First-principles data

[MACE-MPA-0 (machine-learned potential)] Sc2FeLaO6 (#121) (remark: not the ground state): lowest optical-branch frequency at the BZ center (negative for an imaginary mode) = -238.3 cm-1
[PBEsol] B2 RbCl, -0.5% equibiaxial strain in (110): lowest optical-branch frequency at the BZ center (negative for an imaginary mode) = 101.0 cm-1, average high-frequency dielectric constant = 2.761 [experiment: unstrained RbCl (Fm-3m): electronic permittivity = 2.18 (square of refractive index)]
[PBE+D3(BJ)] W2SSe3 (Pmn21), -1.5% biaxial strain in the (001) plane: a-axis lattice constant = 3.200 angstrom, b-axis lattice constant = 5.538 angstrom, c = 12.73 angstrom, crystal density = 9.371 g cm⁻³, avg. NN distance rNN = 2.463 angstrom, shortest W nearest-neighbour distance = 2.398 angstrom
[PET-OMat-S (machine-learned potential)] ordered W0.6Mo0.4 (#69), +1% equibiaxial strain in (001): atomic volume = 16.2 Å³/atom
[Stillinger-Weber (force field)] Cd5ZnS5Se (P31m): G_Hill = 39.61 GPa, Young's modulus E in the Hill approximation = 98.43 GPa, C11 = 118.1 GPa, C12 = 39.18 GPa, C13 = 33.79 GPa, C33 = 124.0 GPa
[LDA] beta-Co: atomic volume = 10.2 Å³/atom [experiment: volume = 11.17 Å³/atom (diffraction)]
[Tersoff (force field)] ordered Ge0.375Si0.625 (#35): lowest optical-branch frequency at the BZ center (negative for an imaginary mode) = 172.3 cm-1
[PBEsol] WP (#225), at 2.5 GPa: atomic volume = 14.7 Å³/atom [experiment: WP (Pnma) at ambient pressure: volume = 14.39 Å³/atom (diffraction)]
[PBE] AlGaNP (#25), -1% equibiaxial strain in (001): atomic volume = 15.4 Å³/atom
[AM05] ordered Cd0.25Hg0.75Te (#215): G_Hill = 14.52 GPa, Young's modulus E in the Hill approximation = 38.72 GPa, C11 = 50.05 GPa, C12 = 33.11 GPa, C44 = 20.82 GPa, isotropic Poisson ratio (VRH) = 0.334
[SevenNet-0 (machine-learned potential)] Si3CGe2 (#156), at 8 GPa (remark: doubtful: it relaxed to a cell whose proportions differ from the given one's by over 8%): atomic volume = 15.9 Å³/atom
[SevenNet-0 (machine-learned potential)] Hf2Li6Se7 (#15): atomic volume = 21.5 Å³/atom
[GW (G0W0@PBE)] cubic SnCsBr3 (#221): calculated smallest direct gap = 1.385 eV
[MACE-MPA-0 (machine-learned potential)] GaSc5N6 (#12) (remark: without LO-TO splitting): top zone-centre optical mode = 629 cm-1
[RPBE] CuAu-I-type PtMn, +3% biaxial strain in (001), no Poisson relaxation: net magnetic moment μ = 0.00 μ_B/atom
[SCAN] CuLi2Sb (Fm-3m): electronic DOS in a window of about ±0.2 eV centered on the Fermi energy = 0.314 states/eV per atom, average Fermi velocity = 6.962 10⁵ m/s